When BaMoO₃ in #65 (ε_biaxial = +2%, strain plane (110) in the ordered-cell basis) is calculated with GGA-PBEsol, the cell length a is 5.574 Å, the lattice constant b is 5.786 Å and the lattice constant c is 4.091 Å.
Experimentally, LiDyS2 (R-3m) has a = 3.897, c = 18.47 Å. We ran GGA-PBE on LiDyS₂ in #166 and found that its cell length a is 3.911 Å, its lattice constant c is 18.51 Å, its density is 4.745 g/cc, its mean nearest-neighbour distance is 2.733 Å and its minimum distance between any two atoms is 2.732 Å.
We ran WC on FeCoNi2 in Cm and found that its DOS near E_F (about ±0.4 eV) is 1.274 states/eV per atom, its spin polarisation near the Fermi level is -44.83 % and its maximum site-projected spin moment is 2.292 μB.
When TiZrSnSiO₈ in #2 is calculated with GGA-PBE, the V/N is 11.0 Å³/atom.
When BiTiO3 in R-3c is calculated with GGA-PBE, the V/N is 12.5 Å³/atom.
When a neutral Se vacancy (site 1 of 2) in InGaAl2Se6 in R3 (30-atom cell, from the pure elements) is calculated with DFT-LDA, the energy of formation is 2.14 eV.
We ran MACE-MPA-0+D3(BJ) (machine-learned potential) on AlInBPAs₂ in #20 and found that its B_0 is 77 GPa.
Experiment gives LiNbO3 (R3c) an electron affinity of 1.5 eV. We ran PW91 on ilmenite LiNbO₃(0001) (18.9 Å thick) and found that its conduction band minimum below the vacuum level is 3.03 eV.
When MgZnF₄ in #109 is calculated with GGA-PBEsol, the B_0 is 107 GPa.
We ran DFT-LDA on Cl_S (site 4 of 4) in CdZn₂S₃ in #146 (1-in-12 replacement) and found that its theoretical maximum gap around the Fermi energy is 1.094 eV and its theoretical HOMO-LUMO gap is 0.000 eV.
When Li4SrN2 in I41/amd is calculated with GGA-PBEsol, the theoretical minimum direct band gap is 1.238 eV.
We ran r²SCAN on Na4Mg4SbP3 in Cm and found that its density is 2.102 g/cc, its mean nearest-neighbour distance is 2.682 Å, its cell length a is 20.39 Å, its lattice constant b is 4.407 Å, its lattice constant c is 7.634 Å and its lattice parameter β (conventional cell) is 111.6 °.
We ran HSE06@PBE on YLuNb₂O₈ in #1 and found that its theoretical E_g is 4.89 eV.
We ran GGA-PBEsol on the (100) surface of SnGe in Pmm2 (11.0 Å film, hydrogen-capped) and found that its conduction band minimum below the vacuum level is 4.02 eV.
When MgFeF₄(1 0 0) in #65 (13.3 Å thick) is calculated with DFT-LDA, the maximum site-projected spin moment is 3.396 μB.
When the (001) surface of PtPd2 in I4/mmm (17.8 Å film) is calculated with MACE-MPA-0 (machine-learned potential), the surface energy per unit area is 1.68 J m⁻².
We ran GGA-PBEsol on InGaAlAs3 in Pmm2 and found that its cell length a is 4.105 Å, its lattice constant b is 12.33 Å and its lattice constant c is 5.802 Å.
We ran GGA-PBEsol on PbSn₃O₈(0 1 0) in #65 (10.3 Å thick) and found that its mean nearest-neighbour distance is 2.047 Å, its geometric slab thickness excluding atomic radii is 9.483 Å and its minimum distance between any two atoms is 1.994 Å.
We ran vdW-DF-C09 on In4AsN3 in Pm-3m (remark: doubtful) and found that its DOS near E_F (about ±0.4 eV) is 0.246 states/eV per atom.
When neutral Cuᵢ in In₅AlN₂Sb₄ in #6 (24-atom supercell, referenced to the pure elements) is calculated with MACE-MPA-0 (machine-learned potential), the energy of formation is 0.45 eV.
When Ni(1 1 0) (14.7 Å thick) is calculated with revPBE, the DOS near E_F (about ±0.2 eV) is 1.697 states/eV per atom, the spin polarisation near the Fermi level is -81.21 % and the maximum site-projected spin moment is 0.771 μB.
When L12 Fe₃Pt(1 1 1) (8.6 Å thick) is calculated with GGA-PBE, the surface energy per unit area is 1.91 J m⁻².
When AlSe in #12 is calculated with r2SCAN+D3(BJ), the hole effective mass (harmonic mean over directions) is 0.464 m₀.
When SnCd₂Te₃ in #139 is calculated with PET-OMat-S (machine-learned potential), the V/N is 30.1 Å³/atom.
We ran HSE06@PBE on Y₂HfSiO₇(0 1 0) in #8 (4.6 Å thick) and found that its conduction band minimum below the vacuum level is 1.34 eV.
When CoNiAl₂(0 0 1) in #4 (18.3 Å thick) is calculated with vdW-DF2, the E_vac − E_F is 4.40 eV.
We ran DFT-LDA on PtPdSe₂S₂(0 1 0) in #14 (5.6 Å thick) and found that its surface energy per unit area is 0.97 J m⁻².
We ran r²SCAN on ZrTiNiSi₃(0 1 0) in #38 (5.6 Å thick) (remark: doubtful: it includes the strain energy of another functional's geometry) and found that its surface energy per unit area is 1.91 J m⁻².
We ran DFT-LDA on InGaP₆O₁₈ in #1 and found that its V/N is 12.2 Å³/atom.
We ran PBE+D3(BJ) on LiSbSe₂ in #129 (remark: without LO-TO splitting) and found that its highest phonon wavenumber at q = 0 (without LO–TO splitting) is 254 1/cm.
We ran PET-MAD-S 1.6 (machine-learned potential) on ZnSiN2 in R3m and found that its polycrystalline shear modulus in the Voigt-Reuss-Hill approximation is 98.30 GPa, its E_VRH is 250.7 GPa, its elastic constant C11 is 347.9 GPa, its elastic constant C12 is 112.5 GPa, its elastic constant C13 is 95.40 GPa and its elastic constant C33 is 369.7 GPa.
We ran optB86b-vdW on neutral Nᵢ in TiN (54-atom host supercell, Ti-rich regime) (remark: doubtful: it includes the strain energy of another functional's geometry) and found that its energy of formation is 9.04 eV.